Benchmark for Ba3AlAs3 (Cmce)

### Volume
| source | value | notes |
|---|---|---|
| measured | 32.33 Å³/atom | 200 K, diffraction |
| r²SCAN+rVV10 | 32.41 Å³/atom | calculated |
| MACE-MPA-0 (machine-learned potential) | 33.06 Å³/atom | calculated |
| PET-OMAD-S+D3(BJ) (machine-learned potential) | 30.45 Å³/atom | calculated |
| PBEsol | 31.71 Å³/atom | calculated |
| r²SCAN | 32.93 Å³/atom | calculated |
| PBE | 33.47 Å³/atom | calculated |

### Density
| source | value | notes |
|---|---|---|
| measured | 4.87 g/cm³ | orthorhombic, 200 K, from X-ray cell |
| PBEsol | 4.966 g/cm³ | calculated |
| PBE | 4.704 g/cm³ | calculated |
| r²SCAN+rVV10 | 4.86 g/cm³ | calculated |
| r²SCAN | 4.78 g/cm³ | calculated |